{"compound": "Nb3Sc", "space_group": "P2/m", "method": "PBEsol", "electronic density of states near the Fermi level (within about 0.2 eV) [states/eV per atom]": 1.328}
{"compound": "InZnY", "space_group": "Imma", "method": "PBE", "V/N [Å3/atom]": 22.5}
{"compound": "beta-MoSi2", "method": "PBEsol", "remark": "without LO-TO splitting", "highest phonon wavenumber at q = 0 (without LO–TO splitting) [cm⁻¹]": 418, "expt.": "MoSi2 (I4/mmm): highest zone-centre phonon 440 cm⁻¹ (Raman scattering)"}
{"compound": "hexagonal GaInO3", "space_group": "P63/mmc", "system": "(0001) in-plane biaxial strain of -2%", "method": "rev-vdW-DF2", "conduction-band effective mass [mₑ]": 0.20}